First-principles data

In the lab, unstrained TiN (Fm-3m) shows a volume of 9.49 Å³/atom (diffraction).
Q: What does PBEsol give for TiN (titanium mononitride) ((110)-plane biaxial strain: +2%)?
A: The average volume per atom is 9.6 Å³ per atom.

Q: What does MACE-MPA-0 (machine-learned potential) give for MgCd3Te4 in P3m1, No. 156?
A: The average volume per atom is 36.3 Å³ per atom.

Experiment gives Li8PbO6 (R-3) at ambient pressure a volume of 9.24 Å³/atom (diffraction).
Q: What does PBEsol give for Li8PbO6 (octalithium plumbate) in R-3, No. 148 (under 2.5 GPa)?
A: The average volume per atom is 9.0 Å³ per atom.

Task: estimate the PET-OMat-S (machine-learned potential) result for NaAuBr2 in R-3m, No. 166 (under 1 GPa).
Answer: average volume per atom 25.3 Å³ per atom

Task: estimate the PBE result for Sc2FeAlO6 in Fm-3m, No. 225.
Answer: average volume per atom 9.8 Å³ per atom

Task: estimate the MEAM (force field) result for Fe3CoNi in R3m, No. 160.
Answer: average volume per atom 11.5 Å³ per atom

Q: What does r2SCAN give for Fe3Al (triiron aluminide) in Fm-3m, No. 225?
A: The average volume per atom is 12.1 Å³ per atom.

Task: estimate the PBE result for Ba2TiPbO6 in P4/mmm, No. 123.
Answer: average volume per atom 14.8 Å³ per atom

Q: What does LDA give for Pb3ZrO5 in I4/mcm (at 6 GPa)?
A: The average volume per atom is 14.5 Å³ per atom.

Task: estimate the PBE+D3(BJ) result for Ti5AlI2 in I4/mmm, No. 139 (ε_[001] = -2%, uniaxial).
Answer: average volume per atom 20.8 Å³ per atom

Task: estimate the PBE result for HfSi3C2Ge2 in P3m1.
Answer: average volume per atom 15.0 Å³ per atom

As measured, BP (F-43m) has a volume of 11.68 Å³/atom (diffraction).
Task: estimate the PET-OMAD-S (machine-learned potential) result for zinc-blende BP in F-43m.
Answer: average volume per atom 11.5 Å³ per atom

Measurements on unstrained SiP2O7 (P21/c) find a volume of 11.01 Å³/atom (diffraction).
Task: estimate the SevenNet-0 (machine-learned potential) result for SiP2O7 (silicon diphosphate) in P63/m, No. 176 ((0001)-plane biaxial strain: -1.5%).
Answer: average volume per atom 11.7 Å³ per atom

Q: What does PBE+D3(BJ) give for NaLiNbSe2 in P3m1?
A: The average volume per atom is 20.8 Å³ per atom.

Experimentally, GeO2 (P42/mnm) at ambient pressure has a volume of 9.22 Å³/atom (diffraction).
Task: estimate the rigid-ion Morse (force field) result for β-quartz germanium oxide (under 3 GPa).
Answer: average volume per atom 16.7 Å³ per atom

Q: What does SevenNet-0+D3(BJ) (machine-learned potential) give for K2ClBr in Cm, No. 8?
A: The average volume per atom is 32.8 Å³ per atom.

Q: What does PBEsol give for CsKAgInCl6 in P42/mmc?
A: The average volume per atom is 27.8 Å³ per atom.

Q: What does LDA give for TaSi3Ge4 in P-43m?
A: The average volume per atom is 22.0 Å³ per atom.

Task: estimate the PBEsol result for SmCa in P4/mmm, No. 123.
Answer: average volume per atom 37.7 Å³ per atom

Experimentally, KFeF3 (Pm-3m) has a volume of 13.98 Å³/atom (diffraction).
Task: estimate the r2SCAN result for KFeF3 (potassium iron trifluoride) in P4/mmm, No. 123.
Answer: average volume per atom 13.7 Å³ per atom

Q: What does Stillinger-Weber (force field) give for Cd3Zn3S5Se in Cm, No. 8 ((001)-plane biaxial strain: +0.5%)?
A: The average volume per atom is 22.9 Å³ per atom.

When CO2 (Pa-3) at ambient pressure is measured, the volume is 14.82 Å³/atom (150 K, diffraction).
Q: What does PBEsol give for CO2 in P3221 (at 5 GPa)?
A: The average volume per atom is 7.0 Å³ per atom.

Task: estimate the PBEsol result for Sc3InN4 in R-3m, No. 166.
Answer: average volume per atom 11.5 Å³ per atom

Task: estimate the LDA result for ZrSSe in P3m1, No. 156.
Answer: average volume per atom 22.3 Å³ per atom

Task: estimate the PBEsol result for InGaAlN3 in Cmc21, No. 36.
Answer: average volume per atom 12.3 Å³ per atom

Q: What does r2SCAN give for CuAu-ordered Ga2AsSb in P-4m2 (-2.4% biaxial strain in the (001) plane)?
A: The average volume per atom is 25.0 Å³ per atom.

Task: estimate the MEAM (force field) result for CoPd in P4/mmm, No. 123 ((001)-plane biaxial strain: +1%).
Answer: average volume per atom 13.1 Å³ per atom

Task: estimate the PBEsol result for La2Sc2InGa2N7 in Imm2, No. 44.
Answer: average volume per atom 12.9 Å³ per atom

Q: What does PET-OMat-S (machine-learned potential) give for GaAlP2 in P3m1, No. 156 (38% unlike-species pairs, P3m1 ordering)?
A: The average volume per atom is 20.9 Å³ per atom.

Q: What does PET-MAD-S 1.6 (machine-learned potential) give for Hg2NF in R3m, No. 160?
A: The average volume per atom is 19.3 Å³ per atom.

Task: estimate the PBEsol result for Sr2HfTiO6 in Amm2, No. 38 ((010)-plane biaxial strain: -0.8%).
Answer: average volume per atom 12.8 Å³ per atom

When Sb2Te3 (R-3m) is measured, the volume is 31.24 Å³/atom (diffraction).
Task: estimate the PBE+D3(BJ) result for Sb2Te3 (antimony tritelluride) in R-3m, No. 166.
Answer: average volume per atom 31.5 Å³ per atom